Ca₃SbBr₃ (#221), tin on the antimony site, 1/4 substitution
functional: DFT-HSE06
calculated widest gap near the Fermi level: 1.941 eV
calculated gap between filled and empty levels: 0.000 eV

silicon disulfide (#14), chromium on the silicon site, 1/12 substitution
functional: DFT (LDA)
calculated widest gap near the Fermi level: 0.499 eV
calculated gap between filled and empty levels: 0.499 eV

MnBaS₂O₈ (#150), neutral vacancy on the oxygen sublattice (3-fold site), 36-atom supercell
functional: DFT-HSE06
remark: doubtful: the cells may differ in a second way, such as a distortion that only some of them made, so their differences needn't come from the stated change
calculated widest gap near the Fermi level: 5.861 eV
calculated gap between filled and empty levels: 5.861 eV

Ba2Sn3S8 (C2/m), Se substituting for S (site 2 of 3), 1 in 16
functional: CAM-B3LYP
calculated widest gap near the Fermi level: 4.354 eV
calculated gap between filled and empty levels: 4.354 eV

chalcopyrite zinc tin phosphide, indium on the zinc site, 25% In substitution
functional: PBEsol+D3(BJ)
calculated widest gap near the Fermi level: 0.418 eV
calculated gap between filled and empty levels: 0.000 eV
measured: undoped ZnSnP2 (I-42d): band gap = 1.45 eV (298 K)

HCoOCl (#186), iron on the cobalt site, 12.5% Fe substitution
functional: M05-2X
remark: doubtful: the cells may be in different spin or electronic states, so their differences needn't come from the stated change
calculated widest gap near the Fermi level: 7.773 eV
calculated gap between filled and empty levels: 7.773 eV

vanadium pentoxide (#12)
functional: r²SCANh
calculated widest gap near the Fermi level: 3.012 eV
calculated gap between filled and empty levels: 3.012 eV
measured: V2O5 (phase not stated): optical gap = 2.2 eV (undoped)

In2Al5Sb7 (I-4m2), Cd substituting for Al (site 3 of 3), 1 in 10
functional: DFT-HSE06
calculated widest gap near the Fermi level: 1.230 eV
calculated gap between filled and empty levels: 0.000 eV

cobalt pyroborate (#2), cadmium on the cobalt site (site 2 of 2), 1/8 substitution
functional: DFT-HSE06
calculated widest gap near the Fermi level: 4.356 eV
calculated gap between filled and empty levels: 4.356 eV
net spin moment of the cell: 21 μB
largest spin moment on one atom: 2.718 μB

Zn₃Si₃WO₁₂ (#146), mercury on the zinc site, 1/6 substitution
functional: SCAN0
calculated widest gap near the Fermi level: 5.681 eV
calculated gap between filled and empty levels: 5.681 eV

SnZrS₂Se₂ (#156)
functional: r²SCAN+D3(BJ)
calculated widest gap near the Fermi level: 0.874 eV
calculated gap between filled and empty levels: 0.874 eV

tellurantimony (antimony telluride), bismuth on the antimony site, 1/14 substitution
functional: PBE0
calculated widest gap near the Fermi level: 0.946 eV
calculated gap between filled and empty levels: 0.946 eV
measured: undoped Sb2Te3 (tetradymite, R-3m): band gap = 0.3 eV (298 K)

AlB5N6 (P3m1), Si substituting for B (site 3 of 5), 20% Si
functional: MS-B86bl
calculated widest gap near the Fermi level: 1.496 eV
calculated gap between filled and empty levels: 0.000 eV

MgCaK₂As₂ (#115), tin on the arsenic site, 1/8 substitution
functional: DFT-HSE06
remark: doubtful
calculated widest gap near the Fermi level: 0.733 eV

tantalum pentoxide (#65), tellurium on the tantalum site, 25% Te substitution
functional: DFT-HSE06
calculated widest gap near the Fermi level: 1.330 eV
calculated gap between filled and empty levels: 0.000 eV
measured: Ta2O5 (phase not stated): band gap = 4.0 eV (n-type)

Zn₇Se₆Te (#44)
functional: DFT-PBEsol
calculated widest gap near the Fermi level: 0.828 eV
calculated gap between filled and empty levels: 0.828 eV

ordered Hg₀.₃₇₅Zn₀.₆₂₅S₀.₆₂₅Se₀.₃₇₅ (#156), neutral selenium interstitial, 48-atom supercell
functional: DFT-HSE06
calculated widest gap near the Fermi level: 0.902 eV
calculated gap between filled and empty levels: 0.902 eV

Mo₃S₃Se₂Te (#1), neutral vacancy on the molybdenum sublattice (next to 2 S, 2 Se and 2 Te), 36-atom supercell
functional: HISS
remark: doubtful
calculated widest gap near the Fermi level: 0.524 eV

HP-bismuth oxide, cadmium on the bismuth site (5-fold site), 12.5% Cd substitution
functional: DFT (LDA)
calculated widest gap near the Fermi level: 1.639 eV
calculated gap between filled and empty levels: 0.000 eV
measured: undoped Bi2O3 (α): band gap = 2.85 eV (indirect)

FeLiC₂O₆ (#148), phosphorus on the oxygen site, 1/24 substitution
functional: DD-PBE0
remark: not the ground state; doubtful
calculated widest gap near the Fermi level: 1.347 eV

stannite Cu2ZnGeS4 (I-42m)
functional: HSE12s+SOC
calculated widest gap near the Fermi level: 1.984 eV
calculated gap between filled and empty levels: 1.984 eV
measured: band gap = 2.25 eV (stannite, 300 K, direct)

chalcopyrite silver aluminum selenide, palladium on the silver site, 1/10 substitution
functional: r²SCAN0
calculated widest gap near the Fermi level: 2.892 eV
calculated gap between filled and empty levels: 2.892 eV
net spin moment of the cell: 1 μB
largest spin moment on one atom: 0.717 μB
measured: undoped AgAlSe2 (chalcopyrite, I-42d): band gap = 2.55 eV

copper germanate, neutral vacancy on the oxygen sublattice (site 2 of 3) in a sheet, 30-atom supercell
functional: DFT-HSE06
remark: not the ground state; doubtful
calculated widest gap near the Fermi level: 1.847 eV

ScVO4 (Cmcm), Nb substituting for V, 1 in 6
functional: DFT-HSE06
calculated widest gap near the Fermi level: 4.799 eV
calculated gap between filled and empty levels: 4.799 eV
measured: undoped ScVO4 (I41/amd): optical gap = 3.49 eV (77 K, lowest band of the luminescence excitation spectrum)